Computed values

[DFT-HSE06] strontium disilicide in #186: density of states within about 0.2 eV of the Fermi energy = 0.102 states/eV per atom
[DFT-r2SCAN] CsRb2Br3 in #164: average volume per atom = 43.9 Å^3/atom
[evGW0@r2SCAN] CsRb3Tl2In2Te4 in #6: calculated electronic band gap = 1.94 eV
[DFT-r2SCAN] zirconium nitride in #189, ε_biax = -1.2% in the (0001) plane: density of states within about 0.2 eV of the Fermi energy = 0.627 states/eV per atom, energy relative to the unstrained structure = 5.176 meV atom⁻¹, mean biaxial stress (tension positive) = -5.403 GPa
[rVV10] HfV2S4Se2 in #164: ρ = 5.047 g/cm3, average nearest-neighbor distance = 2.480 angstrom, a-axis length = 3.495 angstrom, c-axis lattice parameter = 17.62 angstrom, average distance from the Hf site to its 6 nearest neighbors = 2.533 angstrom
[SOGGA] Ti2Fe3S4 in #8: formation energy from the elements = -0.82 eV per atom
[HISS] zircon-type lutetium orthovanadate: average volume per atom = 12.7 Å^3/atom [lab value: volume 12.80 Å³/atom (298 K, diffraction)]
[HISS] CaTlSeCl in #160: calculated E_g^dir = 3.736 eV
[GAM] KNO2 in C2: bulk modulus B_0 = 19 GPa
[optB88-vdW] NaBaAgPbSe4 in #82: calculated electronic band gap = 0.33 eV
[DFT-PBEsol] CsKBrI in R3m, +2% uniaxial strain along [0001]: average volume per atom = 44.8 Å^3/atom
[MACE-MPA-0 (machine-learned potential)] ε-Cu3Sn in Pmmn, -2.4% biaxial strain in the (010) plane: average volume per atom = 14.2 Å^3/atom [lab value: unstrained Cu3Sn (Pmmn): volume 14.05 Å³/atom (diffraction)]
[AM05] Li2CdSnTeSe3 in #8 (remark: doubtful: it includes the strain energy of another functional's geometry): ΔH_mix relative to Li2CdSnTe4 (I-42m) and Li2CdSnSe4 (I-42m) = 5.009 meV atom⁻¹
[rVV10] HfTiSe2Te2 in #10, +1% strain applied along the [010] axis: a-axis length = 6.511 angstrom, unit-cell edge length b = 3.811 angstrom, c-axis lattice parameter = 6.582 angstrom, ρ = 6.511 g/cm3, average nearest-neighbor distance = 2.701 angstrom, shortest Hf nearest-neighbour distance = 2.698 angstrom
[PBEsol+SOC] spinel MgV2O4, ε_biax = +3% in the (001) plane (remark: not the ground state): magnetic moment = 0.56 Bohr magnetons per atom
[PET-OMat-S (machine-learned potential)] Ir3Zn in #139: G_Hill = 121.1 GPa, Young's modulus (Voigt–Reuss–Hill average) = 315.3 GPa, single-crystal elastic constant C11 = 375.5 GPa, single-crystal elastic constant C12 = 212.3 GPa, single-crystal elastic constant C13 = 202.8 GPa, single-crystal elastic constant C33 = 400.3 GPa